First-principles data

- Ba4Mo2TcO12 in R-3m: r²SCAN+U magnetic moment per atom 0.00 Bohr magnetons per atom
- TiMn2GaC2 in P63/mmc: r²SCAN cell volume per atom 11.0 Å³ per atom
- GaTiSbO6 in Imm2: r²SCAN+rVV10 formation energy -2.38 eV atom⁻¹
- MgTi2Au in F-43m: r²SCAN cell volume per atom 17.3 Å³ per atom
- MgHg4Zn3S8 (101) surface in P-4: r²SCAN+rVV10 γ_surf 0.66 J m-2
- LaCuRe2O6 in R32: HSE06 magnetic moment per atom 0.00 Bohr magnetons per atom
- Ca3Ru2O7 (100) surface in Cmc21: r²SCAN electron work function 2.58 eV
- B1 AlN: HSE06 calculated direct band gap 7.26 eV; vs expt.: AlN (F-43m): smallest direct gap = 5.93 eV (film, spectroscopic ellipsometry)
- MnScTiS4 in Imma: r²SCAN (remark: the magnetic order is undecided) magnetic moment per atom 0.57 Bohr magnetons per atom
- Ba4Ag2PbBi2Po2Te4 in R-3m: r²SCAN+rVV10 calculated bandgap energy 0.00 eV
- CaGeO4 in P212121: r²SCAN formation energy -2.03 eV atom⁻¹
- NiBO2 in I-42d: HSE06 calculated bandgap energy 1.98 eV